First-principles data

AsGa5NP3 (space group Imm2), (100)-oriented surface, film thickness 5.6 Å
functional: r2SCAN0
calculated smallest direct gap: 1.745 eV

ThSb2 (space group P4/nmm), (100) surface, 4.4 Å film
functional: PET-MAD-S 1.6 (machine-learned potential)
surface energy: 0.8 J/m2

Al2InP3 (space group I-4m2), Cd_In defect, 1/5 substitution
functional: PBE+D3(BJ)
remark: doubtful
net spin moment of the cell: 0.034 μB
largest spin moment on one atom: 0.002 μB

ilmenite-type magnesium metagermanate, (0001)-oriented surface, film thickness 13.8 Å
functional: PBEsol
surface energy: 1.0 J/m2

zinc-blende tin carbide, (110)-oriented surface, H-terminated 3.6 Å slab
functional: r2SCAN
ionization energy: 5.1 eV

GaP (space group R-3m), neutral Li interstitial, 28-atom cell, Ga-rich
functional: PBE
defect formation energy: 0.5 eV

Ga2AlN3 (space group P3m1), neutral Al-on-Ga antisite (site 3 of 4), 36-atom cell
functional: PBE+D3
calculated widest gap near the Fermi level: 2.371 eV
calculated gap between filled and empty levels: 2.371 eV
experiment: Ga2AlN3 (alloy, P63mc): band gap = 4.09 eV (film, photoluminescence peak)

AsHgK4P (space group R3m), Si_As defect, 1/4 substitution
functional: PBEsol
net spin moment of the cell: 1 μB
largest spin moment on one atom: 0.164 μB

nickel(II) oxide (space group I4/mmm), (001) biaxial strain, ε∥ = +2.4%
functional: r2SCAN
remark: not the ground state
density of states within about 0.4 eV of the Fermi level: 0.021 states/eV per atom
spin polarisation near the Fermi level: 3.32 %
largest spin moment on one atom: 1.696 μB
experiment: unstrained NiO (rock salt, Fm-3m): ordered moment = 2 μB (for Ni)

CHfNTi (space group P4mm), O_N defect (next to 1 Hf and 5 Ti), 1/8 substitution
functional: PBEsol
substitution energy: -1.7 eV

LiSbTe2 (space group R-3m), (11-20) surface, 8.5 Å film
functional: PBE+D3(BJ)
calculated smallest direct gap: 1.026 eV

SnSi2CGe2 (space group P3m1)
functional: PBEsol
lattice constant a: 3.798 Å
lattice constant c: 9.349 Å
density: 4.723 g/cm³
mean distance to the nearest neighbour: 2.193 Å
shortest distance between two atoms: 1.896 Å

ordered MoS0.25Se1.75 (space group Cm), neutral V_Mo defect (site 3 of 4), supercell size: 24 atoms
functional: GFN1-xTB (tight binding)
remark: doubtful: it relaxed to a cell whose proportions differ from the given one's by over 8%
calculated widest gap near the Fermi level: 0.207 eV
calculated gap between filled and empty levels: 0.000 eV

ordered Hf0.5Ti0.5N (space group Pmmn)
functional: MACE-MPA-0 (machine-learned potential)
volume: 11 Å³/atom

lithium indium telluride (space group P3m1)
functional: PET-OMat-S+D3(BJ) (machine-learned potential)
lowest optical phonon at the zone centre (negative if imaginary): 24.30 cm⁻¹

MgPbCSe (space group R3m)
functional: vdW-DF-C09
remark: doubtful: it includes the strain energy of another functional's geometry
energy of formation: 0.6 eV/atom

reidite (zirconium silicate) (space group I4_1/a)
functional: PBEsol
static permittivity: 16
experiment: ZrSiO4 (phase not stated): static permittivity = 11.5 (298 K)

CuIr (space group P4/mmm)
functional: PBEsol
energy of formation: 0.3 eV/atom

Co3NiSi4 (space group R3), Al_Si defect (next to 6 Co, 1 Ni and 6 Si), 25% Al doping
functional: SCAN
remark: doubtful: the average over energy may be far from the value at the Fermi level itself, and can even change the other way
density of states within about 0.4 eV of the Fermi level: 0.400 states/eV per atom

ordered NaAgSe0.5S0.5 (space group P4mm)
functional: PET-OMAD-S (machine-learned potential)
volume: 20 Å³/atom

Al2B3P5 (space group Cm), (010)-oriented surface, film thickness 3.4 Å
functional: PBEsol
ionization energy: 5.7 eV

Ge2NiTi (space group Pmn2_1), (100)-oriented surface, film thickness 5.8 Å
functional: PBEsol
surface energy: 1.3 J/m2

Bi2Sb2SeTe5 (space group Cm)
functional: HSE06
calculated widest gap near the Fermi level: 0.435 eV
calculated gap between filled and empty levels: 0.435 eV

diruthenium phosphide (space group Fm-3m), (111)-oriented surface, film thickness 9.5 Å
functional: r2SCAN
work function: 4.8 eV

Sn2CGe (space group R3m), (11-20) surface, 7.8 Å film
functional: PBEsol
electron affinity: 4.1 eV

CoWP (space group Pnma)
functional: PBEsol
density of states within about 0.4 eV of the Fermi level: 0.637 states/eV per atom

CoCu (space group R-3m)
functional: PET-OMat-S (machine-learned potential)
elastic constant C44: 57.97 GPa
Poisson's ratio (Hill average): 0.317
longitudinal speed of sound in a polycrystal: 5.404 km/s
transverse speed of sound in a polycrystal: 2.795 km/s
elastic Debye temperature: 415.0 K

Hf4CN2 (space group I4/mmm), (100) surface, 11.2 Å film
functional: r2SCAN
remark: doubtful: it includes the strain energy of another functional's geometry
surface energy: 1.7 J/m2

CoFeSi4 (space group R-3m)
functional: MACE-MPA-0 (machine-learned potential)
shear modulus (Hill average): 40.89 GPa
Young's modulus (Hill average): 113.2 GPa
elastic constant C11: 242.4 GPa
elastic constant C12: 129.9 GPa
elastic constant C13: 113.2 GPa
elastic constant C33: 268.7 GPa

3R-molybdenum diselenide, atomically thin sheet, layer count 2
functional: LDA
calculated band gap: 1.0 eV
experiment: MoSe2 (R3m): optical gap = 1.54 eV (nanostructure, 1 layer, photoluminescence)

monoclinic ZrO2 (space group P21/c), (001) surface, 5.3 Å film
functional: PBE
ionization energy: 7.0 eV

Si2CGe (space group Pmm2), neutral Ge vacancy (site 3 of 3), 32-atom cell, from the pure elements
functional: PBEsol
remark: doubtful
defect formation energy: 1.0 eV